At the GGA-PBE level, GaAl4P3As2 (Imm2) (biaxially strained by +2% in the (001) plane) shows a volume of 22.3 Å³ per atom.
According to MACE-MPA-0 (machine-learned potential), NbWCo4 (F-43m) has a volume of 12.4 Å³ per atom.
At the r²SCAN level, Na5LiS6 (Amm2) (-0.75% biaxial strain in the (001) plane) shows a volume of 21.2 Å³ per atom.
At the r²SCAN level, Ga4NP3 (P-4m2) shows a volume of 17.7 Å³ per atom.
According to PBE+U, Li2MnVO5 (P4/nmm) has a volume of 11.6 Å³ per atom.
Experimentally, LaCu2 (P6/mmm) has a volume of 20.76 Å³/atom (diffraction). At the DFT-LDA level, LaCu2 (P6/mmm) shows a volume of 19.2 Å³ per atom.
At the MACE-MPA-0 (machine-learned potential) level, BeHgF3 (Pm-3m) shows a volume of 11.7 Å³ per atom.
At the GGA-PBEsol level, In2GaAl3N6 (Cm) (biaxially strained by -1.5% in the (001) plane) shows a volume of 11.9 Å³ per atom.
In experiments on Rh (Fm-3m) at ambient pressure, the volume is 13.75 Å³/atom (diffraction). At the PET-MAD-S 1.6 (machine-learned potential) level, fcc Rh (at a pressure of 15 GPa) shows a volume of 13.0 Å³ per atom.
At the DFT-LDA level, InCu2 (P6/mmm) shows a volume of 14.0 Å³ per atom.
According to rev-vdW-DF2, MoReSe2Te2 (P3m1) has a volume of 22.5 Å³ per atom.
At the GGA-PBEsol level, monoclinic AlNbO4 (C2/m) shows a volume of 11.7 Å³ per atom.
At the CHGNet 0.3.0 (machine-learned potential) level, La2RuAlO6 (P4/mmm) (at a pressure of 4.5 GPa) shows a volume of 11.7 Å³ per atom.
According to GGA-PBE, ScTaO4 (P-4m2) has a volume of 10.8 Å³ per atom.
Experimentally, unstrained BPO4 (I-4) has a volume of 10.38 Å³/atom (diffraction). According to MACE-MPA-0+D3(BJ) (machine-learned potential), cristobalite-like BPO4 (biaxially strained by +1.5% in the (001) plane) has a volume of 10.8 Å³ per atom.
When unstrained Zn2As2O7 (C2/c) is measured, the volume is 12.13 Å³/atom (240 K, diffraction). At the PET-OMat-S (machine-learned potential) level, Zn2As2O7 (C2/m) (-1% biaxial strain in the (010) plane) shows a volume of 12.4 Å³ per atom.
At the r²SCAN level, Si2CO6 (C2) shows a volume of 10.2 Å³ per atom.
At the PET-MAD-S 1.6 (machine-learned potential) level, Sn2GeTe3 (P-3m1) shows a volume of 30.5 Å³ per atom.
According to GGA-PBEsol, FeHf2NbO8 (Cmm2) has a volume of 11.7 Å³ per atom.
At the PET-OMat-S (machine-learned potential) level, TaVMoSi6 (P2) (+1.2% biaxial strain in the (001) plane) shows a volume of 14.0 Å³ per atom.
At the r²SCAN level, TiTaGe2Si2 (F222) (-2.25% strain applied along the [100] axis) shows a volume of 14.9 Å³ per atom.
In experiments on Sb (R-3m), the volume is 29.99 Å³/atom (78 K, diffraction). According to GGA-PBE, A7 Sb has a volume of 31.8 Å³ per atom.
At the CHGNet 0.3.0 (machine-learned potential) level, Li2FeCoP2 (P-4m2) (biaxially strained by +1% in the (001) plane) shows a volume of 13.0 Å³ per atom.
Experimentally, unstrained Hf2Au (I4/mmm) has a volume of 20.19 Å³/atom (diffraction). At the GGA-PBE level, Hf2Au (I4/mmm) (biaxially strained by +4.5% in the (001) plane) shows a volume of 21.1 Å³ per atom.